Ti3Ag intermetallic in P4/mmm; r2SCAN meta-GGA; V/N 17.1 Å3/atom; vs lab value: volume 17.31 Å³/atom (diffraction)
Na2LaScTe4 (sodium lanthanum scandium telluride) in P2/m; r2SCAN meta-GGA; V/N 32.1 Å3/atom
PdAg3Zn4 intermetallic in P4/mmm; N12; V/N 15.2 Å3/atom
SrCaPtAl intermetallic in R3m; mBEEF; V/N 31.6 Å3/atom
Ca4RuIr3Ga2Si2 in Fmm2; PET-MAD-S 1.6 (machine-learned potential); V/N 20.7 Å3/atom
TiSnO4 in I-4m2, +1.5% biaxial strain in the (001) plane; mBEEF; V/N 12.8 Å3/atom
Mg6SSe5 in C2/m; DFT-LDA; V/N 19.2 Å3/atom
Heusler Co2MnGa in Fm-3m; HSE12s (remark: doubtful); V/N 14.3 Å3/atom
TiHfTaGe6 in P2; HSE06 hybrid DFT; V/N 16.3 Å3/atom
Ti2TaMo3 intermetallic in Pm; SOGGA; V/N 15.7 Å3/atom
Au2Cu2SnSb (gold copper tin antimonide) in I4mm; SOGGA11; V/N 18.8 Å3/atom
Ag2Sc2SSe3 in C2; r2SCAN meta-GGA; V/N 26.7 Å3/atom
Ga4AlP3As2 in R3m; GFN1-xTB (tight binding); V/N 22.7 Å3/atom
MoAu4 intermetallic in R-3m; MACE-MPA-0 (machine-learned potential); V/N 17.4 Å3/atom
Ga4TeS3 in P3m1; r²SCAN+rVV10; V/N 23.6 Å3/atom
Al3NPAs in Imm2, under 2.5 GPa pressure; DFT-LDA; V/N 16.3 Å3/atom